Calculated properties

Fe5GaSi2 (I4/mmm) | PBEsol+SOC | magnetic moment: 0.4 Bohr magnetons per atom
MoSnTe$_4$, sheet | DFT-r2SCAN (remark: doubtful) | E$_{vac}$ − E$_F$: 4.5 eV
Al$_2$PtCo (P2$_1$) | PBEsol+DMFT | largest screened d-shell local moment in the paramagnetic phase: 0.424 μ_B | largest instantaneous d-shell magnetic moment: 1.386 μ_B | mass enhancement m*/m: 1.574
Pt$_4$S (P$\bar{4}$2$_1$c) | DFT-PBEsol (remark: doubtful: the average over energy may be far from the value at the Fermi level itself, and can even change the other way) | density of states N(E) averaged over approximately E$_F$ ± 0.2 eV: 0.506 states/eV per atom
ordered Ta$_{2.5}$Nb$_{0.5}$S$_4$ (Pm), P = 3 GPa | DFT-r2SCAN | maximum first-shell bond length around tantalum: 2.840 Å | ΔV/V$_0$: -2.916 %
rock-salt YSe, ε_[001] = +0.8%, uniaxial | LAK | volume per atom: 25 Å3/atom [experiment: unstrained YSe (Fm-3m): volume 23.76 Å³/atom (diffraction)]
Mo$_4$Ta$_3$ (I4/mmm) | PET-OMat-S (machine-learned potential) | elastic stiffness constant C$_{44}$: 60.23 GPa | polycrystalline Poisson's ratio ν (Hill average): 0.349 | longitudinal sound speed in the polycrystalline material: 5.005 km s⁻¹ | shear sound speed (polycrystalline): 2.408 km s⁻¹ | Debye temperature Θ$_D$ from the average sound velocity: 315.4 K
ZrPtNi3Pd (Cm), Cm order with 33% unlike pairs | DFT-HSE06 (remark: doubtful: it includes the strain energy of another functional's geometry) | formation energy per atom: -0.4 eV/atom
Sn2As2Se5 (P-3m1), P-3m1 order with 29% unlike pairs | r2SCAN+rVV10 | a: 3.959 Å | c: 16.30 Å | theoretical density: 5.868 g/cm3 | mean NN distance: 2.792 Å
GaMnPd$_2$ (Fm$\bar{3}$m) | TPSS | magnetic moment: 1.0 Bohr magnetons per atom
SnPb$_3$Te$_4$ (C2/m) | TASK | calculated E$_g$ (direct): 1.327 eV
Sr$_2$PI (R$\bar{3}$m), fixed Sr$_2$AsI cell | DFT-PBEsol | conduction-band effective mass: 0.44 m_e
Y2GaInN4 (Cmmm) | PET-OMAD-S (machine-learned potential) (remark: without LO-TO splitting) | highest Γ-point phonon frequency: 618 cm^-1
ordered Sb$_2$S$_{1.5}$Se$_{1.5}$, sheet | SCAN | calculated E$_g$ (direct): 1.409 eV
MgCu2-type Ni$_2$Sc | DFT-r2SCAN | lowest optical-branch frequency at the BZ center (negative for an imaginary mode): 120.5 cm^-1
Cs2SnPbSe6 (P1), +1% biaxial strain in the (001) plane | DFT-r2SCAN | direction-averaged hole mass m$_h$ (harmonic mean): 1.898 m_e
HgZrMg (P4/nmm) | BEEF-vdW | volume per atom: 22 Å3/atom
VMo$_3$S$_3$Se$_5$ (P3m1) | r2SCAN+D3(BJ) (remark: doubtful: it includes the strain energy of another functional's geometry) | formation energy per atom: -0.9 eV/atom
InHgAgTe$_3$ (Cm), Cm ordering, 57% unlike pairs | PET-OMat-S (machine-learned potential) | formation energy per atom: -0.2 eV/atom
U2N2S (P-3m1) | DFT-PBEsol (remark: doubtful) | magnetic moment: 0.5 Bohr magnetons per atom
Cr$_2$MoGe (Ama2), (010) plane strained biaxially by -3% | DFT-PBEsol | volume per atom: 12 Å3/atom
Hf5MoC6 (C2/m) | DFT-PBEsol | volume per atom: 12 Å3/atom
Sn$_4$Pd$_2$Ni (Cm), (010) plane strained biaxially by -3% | DFT-PBEsol | volume per atom: 19 Å3/atom
Ga$_2$ZnSe$_4$ (Fd$\bar{3}$m), ε_[110] = -3%, uniaxial | DFT-HSE06 | calculated E$_g$ (direct): 1.449 eV | strain energy E$_s$: 5.461 meV atom⁻¹ | σ$_{uniaxial}$ (tensile > 0): -2.671 GPa [experiment: unstrained Ga2ZnSe4 (defective stannite, I-42m): band gap 2.44 eV (single crystal, 0 K, temperature-dependent optical absorption)]
PdCuGa2 (P4/mmm) | DFT-r2SCAN (remark: doubtful: the k-mesh, or the interpolation on it, may be too coarse) | a: 3.144 Å | c: 5.650 Å
PtIrGdCa (Amm2) | DFT-r2SCAN | formation energy per atom: -0.8 eV/atom
Al$_2$FeVMn$_2$Ti$_2$ (P$\bar{4}$m2) | vdW-DF-C09 (remark: doubtful) | density of states N(E) averaged over approximately E$_F$ ± 0.2 eV: 1.167 states/eV per atom | degree of spin polarisation around E$_F$: 8.44 % | largest atomic spin magnetic moment: 2.410 μ_B
InScS$_2$ (P6$_3$/mmc), (10$\bar{1}$0) plane strained biaxially by -0.5% | r2SCAN+rVV10+SOC | conduction-band effective mass: 0.41 m_e
Al$_3$GaP$_3$Sb (R3m) | TASK | conduction-band effective mass: 0.26 m_e
InAuSr (Pnma), (001) plane strained biaxially by +2.25% | WC | density of states N(E) averaged over approximately E$_F$ ± 0.4 eV: 0.532 states/eV per atom
Al$_3$GaP$_2$Sb$_2$ (Cm), (001) plane strained biaxially by +2% | PET-OMat-S (machine-learned potential) | volume per atom: 26 Å3/atom
Hg$_4$BeMgS$_6$ (Cm) | DFT-HSE06 | calculated band gap: 1.7 eV